DFT results

- niobium ruthenium boride NbRuB (P-62m), -1.5% uniaxial strain along [11-20]: DFT (PBE) average volume per atom 12.3 Å³ per atom
- IrCoAl2 (P4/mmm): SevenNet-l3i5 (machine-learned potential) average volume per atom 12.5 Å³ per atom
- barium rhodium germanide BaRh₂Ge₂ (I4/mmm): DFT-LDA average volume per atom 20.1 Å³ per atom
- Cr₃SiP (P-42₁m): PET-OMat-S (machine-learned potential) average volume per atom 13.7 Å³ per atom
- protactinium antimonide Pa₃Sb₄ (I-43d), +1% uniaxial strain along [110]: MACE-MPA-0 (machine-learned potential) average volume per atom 27.1 Å³ per atom
- κ-AlFe₃C (Pm-3m): DFT (PBE) average volume per atom 10.7 Å³ per atom
- ordered In₀.₅Al₀.₅P (P-4m2): GFN1-xTB (tight binding) average volume per atom 23.8 Å³ per atom
- titanium tungsten carbide Ti₂WC₃ (I4/mmm): DFT (PBE) average volume per atom 10.2 Å³ per atom
- Sr3ZrTi2O9 (Cmmm), -2.25% biaxial strain in the (001) plane: MACE-MPA-0+D3(BJ) (machine-learned potential) average volume per atom 12.4 Å³ per atom
- ordered Ge₀.₂₅Si₀.₇₅O₂ (C2), -1% biaxial strain in the (001) plane: MACE-MPA-0 (machine-learned potential) average volume per atom 15.4 Å³ per atom
- Cd₄Mg₂S₃Se₃ (P3m1), at 8 GPa: DFT (PBEsol) average volume per atom 22.9 Å³ per atom
- Cs2SnBr3I3 (Fmm2): PET-MAD-S 1.6 (machine-learned potential) average volume per atom 40.8 Å³ per atom
- niobium nickel tin silicide Nb₈Ni₂SnSi (P422), +1.5% biaxial strain in the (110) plane: DFT (PBEsol) average volume per atom 16.7 Å³ per atom
- gallium indium arsenide GaIn₂As₃ (Cmcm), at 6 GPa: DFT (PBE) average volume per atom 20.7 Å³ per atom
- lead zirconium oxide PbZrO₃ (P4mm): DFT (PBEsol) average volume per atom 14.4 Å³ per atom [measured: PbZrO3 (Pbam): volume 14.25 Å³/atom (300 K, diffraction)]
- strontium calcium lead oxide SrCaPb₂O₆ (Imm2): DFT (PBE) average volume per atom 15.5 Å³ per atom
- lanthanum titanium manganese oxide La₂TiMnO₆ (Fm-3m): DFT-LDA average volume per atom 11.0 Å³ per atom
- Mo₂AlNi intermetallic (Pmm2), at 8 GPa: DFT (PBE) average volume per atom 13.8 Å³ per atom
- B1 InN: DFT (PBE) average volume per atom 13.0 Å³ per atom [measured: InN (P63mc): volume 15.39 Å³/atom (diffraction)]
- scandium indium oxide ScInO₃ (R-3), +1% biaxial strain in the (0001) plane: DFT (PBEsol) average volume per atom 13.2 Å³ per atom
- gallium nitride GaN: r²SCAN+D4 average volume per atom 11.3 Å³ per atom [measured: volume 11.52 Å³/atom (diffraction)]
- strontium cobalt germanide SrCo₂Ge₂ (I4/mmm): RPBE average volume per atom 18.4 Å³ per atom
- Ge₃C (P3m1): vdW-DF-C09 average volume per atom 17.6 Å³ per atom
- trigonal Ti₂C (R-3m): r2SCAN meta-GGA average volume per atom 13.2 Å³ per atom
- Ta2NbWMo2 (Cmm2), +0.5% biaxial strain in the (100) plane: r2SCAN meta-GGA average volume per atom 16.8 Å³ per atom
- TiPO₄ (Cmcm), +0.5% biaxial strain in the (010) plane: DFT (PBEsol) average volume per atom 10.7 Å³ per atom [measured: unstrained TiPO4 (Cmcm): volume 11.09 Å³/atom (diffraction)]
- Ga₃AlB₄N₄P₄ (P-6m2), +3% biaxial strain in the (0001) plane: PBE+D3(BJ) average volume per atom 15.5 Å³ per atom
- vanadium nickel silicide VNiSi (F-43m): PET-OMat-S (machine-learned potential) average volume per atom 13.6 Å³ per atom
- gallium aluminum phosphide Ga₂AlP₃ (P3m1): DFT (PBEsol) average volume per atom 20.2 Å³ per atom
- indium gallium aluminum oxide InGaAl₂O₆ (R3): DFT (PBE) average volume per atom 10.1 Å³ per atom
- strontium zirconium tin oxide Sr₂ZrSnO₆ (Amm2): DFT (PBEsol) average volume per atom 13.8 Å³ per atom
- MnMgOS (Cm), +3.6% uniaxial strain along [100]: CHGNet 0.3.0 (machine-learned potential) average volume per atom 14.6 Å³ per atom